Calculated properties

ordered ZrS<sub>0.5</sub>Se<sub>1.5</sub> (space group Cm), sheet, 2 layers by r²SCAN+D3(BJ) -> computed E<sub>g</sub> 0.8 eV
alpha-LaC<sub>2</sub> (110), 13.8 Å film by optB88-vdW -> computed E<sub>g</sub> 0.0 eV [experimental value: bulk LaC2 (tI6 (CaC2 type), I4/mmm): band gap 0 eV (a metal, no gap)]
ordered W<sub>0.5</sub>Mo<sub>0.5</sub>S<sub>2</sub> (space group Cmmm) by revTPSS -> computed E<sub>g</sub> 0.0 eV [experimental value: W0.5Mo0.5S2 (alloy, P63/mmc): band gap 1.4 eV (photoluminescence at ambient conditions)]
byströmite (MgSb<sub>2</sub>O<sub>6</sub>), (100)-oriented surface, 9.4 Å film by HSEsol -> computed E<sub>g</sub> 3.4 eV [experimental value: bulk MgSb2O6 (P42/mnm): optical gap 4.3 eV (powder, optical)]
HfZrO4 (space group Pmmn), (010) surface, 3.6 Å film by r2SCAN -> computed E<sub>g</sub> 4.2 eV
ZnSiN<sub>2</sub> (space group R-3m) by HSE06@PBE -> computed E<sub>g</sub> 3.6 eV
GaB<sub>3</sub>P<sub>4</sub> (space group P-43m) by r2SCAN -> computed E<sub>g</sub> 0.6 eV
SbGaSe2S, sheet by HSE06@PBE -> computed E<sub>g</sub> 1.1 eV
ordered Mg<sub>0.5</sub>Zn<sub>0.5</sub>O (space group P4/mmm) by PBE0@PBE -> computed E<sub>g</sub> 4.0 eV [experimental value: Mg0.5Zn0.5O (alloy): band gap 4.5 eV (film)]
w-BN (space group P6<sub>3</sub>mc) by HSE06 -> computed E<sub>g</sub> 6.5 eV [experimental value: BN (hexagonal, P63/mmc): band gap 5.9 eV]
GeP (space group C2/m), sheet, 3 layers by HSE06@PBE -> computed E<sub>g</sub> 1.0 eV [experimental value: bulk GeP (C2/m): band gap 0.9 eV]
GaP by PBEsol+D3 -> computed E<sub>g</sub> 1.5 eV [experimental value: band gap 2.26 eV (approximate)]
BaSrZrTiO<sub>6</sub> (space group F-43m) by HSE06+D3(BJ) -> computed E<sub>g</sub> 3.9 eV
Ni2Ge (space group Pnma), (010) surface, 3.8 Å film by PBE -> computed E<sub>g</sub> 0.0 eV
Ga<sub>2</sub>AlB<sub>2</sub>P<sub>5</sub> (11-20) (space group R3m), 7.2 Å film by PBE -> computed E<sub>g</sub> 1.0 eV
LaAu<sub>2</sub> (space group P6/mmm) by LDA (VWN) -> computed E<sub>g</sub> 0.0 eV
moncheite (PtTe<sub>2</sub>), (10-10)-oriented surface, 7.0 Å film by AM05 -> computed E<sub>g</sub> 0.0 eV [experimental value: PtTe2 (1T monolayer, P-3m1): band gap 0.51 eV (monolayer, film, scanning tunneling spectroscopy)]
Ge<sub>2</sub>Sb<sub>2</sub>Te<sub>5</sub> (010) (space group Cm), 12.2 Å film by HSE06 -> computed E<sub>g</sub> 0.8 eV [experimental value: bulk Ge2Sb2Te5 (amorphous): optical gap 0.7 eV (approximate)]
orthorhombic LaInO<sub>3</sub> by PBE0@PBE -> computed E<sub>g</sub> 4.8 eV
Al<sub>2</sub>Si<sub>2</sub>O<sub>7</sub> (001) (space group C2/c), 8.8 Å film by r2SCAN -> computed E<sub>g</sub> 5.5 eV
rock-salt YO (001), 14.5 Å film by PBE -> computed E<sub>g</sub> 0.0 eV
Hf2TaNbC4 (space group P4/mmm), (110) surface, 11.4 Å film by LDA -> computed E<sub>g</sub> 0.0 eV
Mo<sub>2</sub>WTe<sub>6</sub>, sheet by WC -> computed E<sub>g</sub> 1.2 eV
MgCd<sub>3</sub>SSe<sub>3</sub> (space group R3m) by PBEsol -> computed E<sub>g</sub> 0.8 eV
MoSeTe (space group P6<sub>3</sub>mc), sheet, 2 layers by HSEsol -> computed E<sub>g</sub> 1.2 eV
hcp Rh (space group P63/mmc), (0001) surface, 8.7 Å film by WC -> computed E<sub>g</sub> 0.0 eV [experimental value: bulk Rh (Fm-3m): band gap 0 eV (a metal, no gap)]
Al<sub>2</sub>O<sub>3</sub> (010) (space group Pnnm), 19.4 Å film by PBEsol -> computed E<sub>g</sub> 3.2 eV [experimental value: bulk Al2O3 (sapphire, R-3c): band gap 9.0 eV (300 K)]
VPtSi, (110) film, about 8 Å thick (on the ordered crystal's own axes), with Pb for the outermost Si by PBE (remark: doubtful: the gap is so narrow that the bands may be crossed or inverted) -> computed E<sub>g</sub> 0.1 eV
MnFeNi6 (space group Fm-3m) by PBE -> computed E<sub>g</sub> 0.0 eV
rutile HfO<sub>2</sub> (001), 6.4 Å film by HSE03 -> computed E<sub>g</sub> 5.4 eV [experimental value: HfO2 (phase not stated): band gap 6.0 eV (gate oxide)]
Cd<sub>2</sub>HgSeTe<sub>2</sub> (11-20) (space group P3m1), 9.0 Å film by HSE06 -> computed E<sub>g</sub> 1.8 eV
MgSc<sub>2</sub>Ga<sub>2</sub> (100) (space group P4/mbm), 10.8 Å film by r2SCAN -> computed E<sub>g</sub> 0.0 eV